| formula | space group | case | theory | remark | result | measured |
|---|---|---|---|---|---|---|
| ordered HgS₀.₅Se₀.₅ | P3m1 | neutral sulfur-site vacancy (V(S)), calculated in a cell of 36 atoms | HSE06 | - | calculated widest gap near the Fermi level 0.639 eV; calculated gap between filled and empty levels 0.639 eV | - |
| ordered PtSi₀.₂₅Ge₀.₇₅ | Pm | - | PBEsol | - | mean distance from Si to its 8 nearest neighbours 2.639 Å; mean distance from Ge to its 8 nearest neighbours 2.680 Å | - |
| SnGeSeTe | Pm | - | rev-vdW-DF2 | doubtful: the gap is so narrow that the bands may be inverted | electron effective mass 0.22 electron masses | - |
| Bi₂Te₃ | R3̄m | two-dimensional crystal, 3 monolayers | HSE06 | - | ionization energy 5.2 eV | Bi2Te3 (R-3m): ionisation energy = 5.3 eV (photoemission threshold) |
| GaN | - | (101̄0)-oriented surface, 11.2 Å thick film | SCAN | - | ionization energy 5.9 eV | GaN (P63mc): ionisation energy = 7.5 eV (p-type; sum of electron affinity and band gap) |
| PtSb₂ | P3̄m1 | - | PET-MAD-S 1.6 (machine-learned potential) | - | volume 24 Å³ per atom | PtSb2 (Pa-3): volume = 22.28 Å³/atom (diffraction) |
| ordered Ga₀.₂₅Al₀.₇₅N | Pmc2₁ | neutral hydrogen interstitial defect (Hᵢ), calculated in a cell of 32 atoms | PBE | - | net spin moment of the cell 0.935 μB; largest spin moment on one atom 0.258 μB | - |
| bcc Ta | - | (001)-oriented surface, 13.3 Å thick film | PBEsol | - | work function 3.9 eV | work function = 4.15 eV (single crystal, (001) face) |
| Al₂BaP₂ | P6₃/mmc | (112̄0)-oriented surface, 7.9 Å thick film | PBE | - | electron affinity 2.7 eV | - |
| Ni2GaBi | Pmc21 | (010) surface, 18.0 Å film | SevenNet-l3i5 (machine-learned potential) | - | surface energy 0.6 J/m² | - |
| ordered PbS₀.₈Se₀.₂ | C2/m | - | PET-MAD-S 1.6 (machine-learned potential) | - | lowest optical phonon at the zone centre (negative if imaginary) 38.10 cm⁻¹ | - |
| ordered AlAs₀.₂₅Sb₀.₇₅ | Amm2 | - | r²SCAN | - | lattice constant a 4.285 Å; lattice constant b 8.571 Å; lattice constant c 12.11 Å | - |
| β-InSe | - | lead replacing indium (Pb(In)), with 6.25% lead | HSEsol | doubtful: the step to a band edge, which was taken from another method's bands, may not hold here | calculated gap between filled and empty levels 0.000 eV | - |
| ordered W₀.₅Mo₀.₅N | P6̄m2 | (112̄0)-oriented surface, 5.7 Å thick film | PBEsol | - | density of states within about 0.2 eV of the Fermi level 0.401 states/eV per atom | - |
| CrTiSe₂ | P3̄m1 | - | PBE | - | lattice constant a 3.671 Å; lattice constant c 6.199 Å; density 5.917 g/cm³; mean distance to the nearest neighbour 2.623 Å; shortest distance between two atoms 2.620 Å | - |
| Ta₃ZrSi₂Ge₂ | Fmmm | - | PET-OMAD-S (machine-learned potential) | - | bulk modulus 164 GPa | - |
| MnNa₂Cl₄ | Pbam | (010)-oriented surface, 5.9 Å thick film | BLYP | - | ionization energy 4.8 eV | - |
| ZnF₂ | - | (001) slab, ≈8 Å thick, Zn → Cd substitution at the outermost Zn sites | HSE06@PBE | - | calculated band gap 5.3 eV | - |
| AgTi | P4/nmm | neutral carbon interstitial defect (Cᵢ), calculated in a cell of 32 atoms | LDA | - | density of states within about 0.4 eV of the Fermi level 0.602 states/eV per atom | - |
| SnPbCaSrO₆ | Cm | - | LAK | doubtful: it includes the strain energy of another functional's geometry | formation energy -2.2 eV per atom | - |
| Ag₂LiGe | Fm3̄m | - | PBEsol | - | calculated band gap 0.0 eV | - |
| Li₄NH | I4₁/a | - | PBE+D4 | - | volume 10 Å³ per atom | volume = 9.79 Å³/atom (293 K, diffraction) |
| Ga₃P₂Sb | P3m1 | (112̄0)-oriented surface, 4.0 Å thick film | HSE06 | - | calculated band gap 2.3 eV | Ga3P2Sb (alloy, F-43m): band gap = 1.7 eV (film, spectroscopic ellipsometry) |
| ordered AlP₀.₅As₀.₅ | P3m1 | (112̄0)-oriented surface, 5.9 Å thick film | PBEsol | - | ionization energy 5.6 eV | - |